First-principles data

According to DFT-r2SCAN, Zn2AlNO2 in Cmc21, No. 36 (remark: without LO-TO splitting) has a highest-frequency Γ mode without LO–TO splitting of 782 cm^-1. At the DFT-r2SCAN level, SrLaO4 in Cm (+0.75% biaxial strain in the (100) plane) (remark: doubtful: two programs disagree under PBEsol) shows a minimum distance from O to its nearest neighbors of 1.368 Å. At the SevenNet-l3i5 (machine-learned potential) level, CsRb3Fe2O4 in Amm2, No. 38 shows a frequency of the lowest Γ-point optical mode (negative values denote imaginary frequencies) of 42.78 cm^-1. According to DFT-r2SCAN, RuCu2Al4 in I4/mmm, No. 139 has a volumetric mass density of 5.518 g/cm³, a mean nearest-neighbour distance of 2.547 Å, a lattice parameter a of 5.682 Å, a lattice constant c of 6.264 Å and an avg. NN distance at the Ru site (8 neighbors) of 2.547 Å. According to DFT (LDA), Au3Cu5 in Cmmm, No. 65 (+1.2% (001) biaxial strain) has a mean density of states in a window of roughly ±0.2 eV centred on EF of 0.280 states/eV per atom. At the DFT-r2SCAN level, BaSr3Ni4Si4 in I4mm, No. 107 (+0.75% (100) biaxial strain) shows a lattice constant c of 18.27 Å, a volumetric mass density of 4.178 g/cm³, a mean nearest-neighbour distance of 2.599 Å, a minimum distance from Ni to its nearest neighbors of 2.271 Å, a first-shell Ni bond distance (max.) of 2.286 Å and a strain along the (100) plane normal of -0.362 %. In experiments on unstrained CuAlO2 (delafossite 3R, R-3m), the highest zone-centre phonon is 773 cm⁻¹ (powder, 300 K, Raman spectroscopy). At the DFT-PBEsol level, delafossite CuAlO2 in R-3m (+1% biaxial strain in the (10-10) plane) (remark: without LO-TO splitting) shows a highest-frequency Γ mode without LO–TO splitting of 734 cm^-1. According to rev-vdW-DF2, Pb7S2SeTe4 in R3m has a calculated band gap of 0.5 eV. At the DFT-HSE06 level, Sc3SbTe2 in Immm shows a formation energy from the elements of -1.2 eV atom⁻¹. According to DFT-HSE06, Cu2ZnGeSe2STe in P1, No. 1 has a calculated band gap of 0.8 eV. According to DFT-r2SCAN, Ca4BiSeSI in I-4m2, No. 119 has a static εr of 24. According to DFT-r2SCAN, Zr2CO in R-3m, No. 166 (at a pressure of 6 GPa) has a 300 K lattice-scattering resistivity in the basal plane of 12.04 μΩ cm, a c-axis electron-phonon resistivity at room temperature of 37.61 μΩ cm, an EPC constant λ of 0.466 and an electron mean free path at room temperature of 7.909 nm.